DFT results

[TASK] HfMo4Se10 (hafnium molybdenum selenide) (P-3m1, trigonal), in the unit cell of HfSn4Se10: magnetic moment = 0.5 μB per atom
[optB88-vdW] VMnIrNi (Pmmm), +2% uniaxial strain along [100] (remark: doubtful): magnetic moment = 0.4 μB per atom
[PBEsol+SOC] VSb4 (vanadium antimonide) (C2/c, monoclinic): magnetic moment = 0.1 μB per atom
[r2SCAN] VNb (Fd-3m), on the lattice of TaNb (remark: doubtful): magnetic moment = 0.8 μB per atom
[PBEsol] FeCuN (iron copper nitride) (P4/nmm, tetragonal): magnetic moment = 0.7 μB per atom
[rev-vdW-DF2] Ni2AuZn (C2/m): magnetic moment = 0.1 μB per atom
[PBEsol+SOC] MgMoBr6 (magnesium molybdenum bromide) (R-3, rhombohedral): magnetic moment = 0.2 μB per atom
[r²SCAN+rVV10] CaMnSi2O6 (R-3): magnetic moment = 0.5 μB per atom
[AM05] D019 Fe3Sn: magnetic moment = 1.8 μB per atom; vs expt.: saturation moment per atom = 1.7 μB (single crystal, 2 K, SQUID magnetometry)
[r²SCAN+rVV10] VNi5 (P4/mmm): magnetic moment = 0.5 μB per atom
[r2SCAN] MnIn (Pm-3m) (remark: not the ground state): magnetic moment = 1.8 μB per atom
[OFR2] Fe7Ga (I4/mmm), +3% biaxial strain in the (110) plane: magnetic moment = 2.1 μB per atom
[PBEsol+SOC] CaNi2Sn2O7 (calcium nickel tin oxide) (I4/mmm, tetragonal) (remark: not the ground state): magnetic moment = 0.3 μB per atom
[LDA] Mg2ZnCu2O5 (Imm2): magnetic moment = 0.2 μB per atom
[LDA+SOC] TiAg intermetallic (Pmma, orthorhombic), -1.2% (010) biaxial strain: magnetic moment = 0.3 μB per atom
[r2SCAN] VB2F8 (C2/m): magnetic moment = 0.3 μB per atom
[PBEsol+SOC] Fr2CuCl5 (francium copper chloride) (P4/mmm, tetragonal): magnetic moment = 0.1 μB per atom
[r²SCAN-L] MnRhF6 (manganese rhodium fluoride) (R-3, rhombohedral), in the unit cell of CoRhF6: magnetic moment = 0.5 μB per atom
[HSE06] Mn2Co4In3Ga3 (I4/mmm): magnetic moment = 1.2 μB per atom
[PBEsol+SOC] Ca2VO4 (calcium vanadium oxide) (Fd-3m, cubic): magnetic moment = 0.1 μB per atom
[LDA] W2Ti3C5 (tungsten titanium carbide) (P-6m2, hexagonal): magnetic moment = 0.0 μB per atom
[r2SCAN] Ca4MnFeN4 (Cm) (remark: not the ground state): magnetic moment = 0.5 μB per atom
[PBEsol+SOC] PtNi5 intermetallic (P-6m2, hexagonal), -1.5% (0001) biaxial strain: magnetic moment = 0.6 μB per atom
[r2SCAN] Heusler TiCo2Sn (Fm-3m, cubic): magnetic moment = 0.5 μB per atom; vs expt.: saturation moment per atom = 0.5275 μB
[optB86b-vdW] NiAl2S4 (nickel aluminum sulfide) (C2/m, monoclinic), in the unit cell of NiGa2S4: magnetic moment = 0.0 μB per atom
[BEEF-vdW] CdMoF6 (cadmium molybdenum fluoride) (R-3, rhombohedral), in the unit cell of ZnMoF6: magnetic moment = 0.2 μB per atom
[PBEsol] Ni2Co3 intermetallic (I4/mmm, tetragonal): magnetic moment = 1.3 μB per atom; vs expt.: Co0.6Ni0.4 (alloy, Fm-3m): saturation moment per atom = 1.33 μB
[r²SCAN+rVV10] MnGa4 intermetallic (Im-3m, cubic), +2% (001) biaxial strain, out-of-plane dimension fixed: magnetic moment = 0.0 μB per atom
[PBEsol+U] NiPtF6 (nickel platinum fluoride) (R-3, rhombohedral), -0.75% (10-10) biaxial strain: magnetic moment = 0.2 μB per atom; vs expt.: unstrained NiPtF6 (LiSbF6 type, R-3): saturation moment per atom = 0.136 μB (4.2 K, magnetization vs 1/H)
[PBEsol] Mn5S4Se (Cm) (remark: not the ground state): magnetic moment = 2.3 μB per atom
[r²SCAN+rVV10] Sc3Co2Ni intermetallic (P4/mmm, tetragonal): magnetic moment = 0.1 μB per atom
[r²SCAN+SOC] Fe2Rh (Fd-3m): magnetic moment = 2.2 μB per atom